DFT results

W2Pt4Ni3, (100) film, about 8 Å thick (on the ordered crystal's own axes), with Co for the outermost Ni by HSE03 => theoretical energy gap 0.00 eV
Cd5OS4 [No. 119] by PBEsol => theoretical energy gap 0.65 eV
ordered Pb2MgGeSe0.5S3.5 [No. 42] by HSE06 => theoretical energy gap 0.63 eV
HfSc3C2Sb2 [No. 156] by HSE06 => theoretical energy gap 0.00 eV
ordered InP0.75Sb0.25(11-20) surface [No. 160], 8.5 Å thick by PBEsol => theoretical energy gap 1.06 eV
Sr2SI2 [No. 12] by Hartree-Fock => theoretical energy gap 9.82 eV
Ti2Si(10-10) surface [No. 189], 17.7 Å thick by PBEsol => theoretical energy gap 0.00 eV
tetragonal BiOBr by evGW0@PBEsol => theoretical energy gap 3.32 eV [measured: band gap 2.8 eV]
Au3Sc(100) surface [No. 59], 4.8 Å thick by HSE03 => theoretical energy gap 0.00 eV
As4Se3O4 [No. 38] by r²SCAN+rVV10 => theoretical energy gap 0.00 eV
Pt2LaMg2(100) surface [No. 139], 6.1 Å thick by HSE06 => theoretical energy gap 0.00 eV
WV2SiGe5 [No. 1] by HSE06 => theoretical energy gap 0.00 eV
Ag4Al5 [P-1] by MS-B86bl => theoretical energy gap 0.00 eV
UAsS(100) surface [No. 139], 5.7 Å thick by HSE06 => theoretical energy gap 0.00 eV [measured: bulk UAsS (P4/nmm): band gap 0 eV (a metal, no gap)]
InLaMgSr(110) surface [No. 99], 13.9 Å thick by MVS => theoretical energy gap 0.00 eV
Ba8La [I4/mmm], (100) surface, 19.0 Å film by HSE06 => theoretical energy gap 0.00 eV
Al, (0001)-oriented slab, t ≈ 14 Å, outermost Al atoms replaced with Ag by PBEsol+SOC => theoretical energy gap 0.00 eV
PbCaOPo [No. 129] by LDA => theoretical energy gap 0.92 eV
Pt3Ag2, (0001) film, about 12 Å thick, with Ni for the outermost Pt by HSE06 => theoretical energy gap 0.00 eV
Zn2ZrSc(110) surface [No. 225], 11.6 Å thick by HSE12s+SOC => theoretical energy gap 0.00 eV
Ag2In [Pnma], (010) surface, 8.4 Å film by HISS => theoretical energy gap 0.00 eV
AuMg2Ba [No. 160] by HSE06 => theoretical energy gap 0.00 eV
Ga2MnMg6, (10-10)-oriented slab, thickness: approx. 14 Å, indexing: ordered cell, substitution: Al for outermost Ga by HSE06 => theoretical energy gap 0.00 eV
ordered Mg0.5Zn0.5Se(010) surface [No. 26], 14.2 Å thick by HSEsol => theoretical energy gap 2.97 eV
AlAu2Ca2, (100)-oriented slab, approximately 15 Å thick, indexed in the unit cell of the ordered structure by HSE06 => theoretical energy gap 0.00 eV
Sr2Pt4Si3 [I-4m2], (100) surface, 8.3 Å film by HSE06 => theoretical energy gap 0.00 eV
PtBa4P(001) surface [No. 15], 6.3 Å thick by HSE06 => theoretical energy gap 0.00 eV
PtCaH4(100) surface [No. 71], 5.8 Å thick by HISS+SOC => theoretical energy gap 2.53 eV
CdCu2GeS4(100) surface [No. 121], 8.2 Å thick by HSE06 => theoretical energy gap 1.34 eV [measured: bulk CdCu2GeS4 (wurtz-stannite, Pmn21): band gap 2.0 eV (300 K, average or recommended value)]
B2CS [No. 122] by HSE06 => theoretical energy gap 2.24 eV
CuPd3Pt2(110) surface [No. 123], 7.8 Å thick by HSEsol => theoretical energy gap 0.00 eV
WHfN(11-20) surface [No. 156], 4.7 Å thick by MS1 => theoretical energy gap 0.00 eV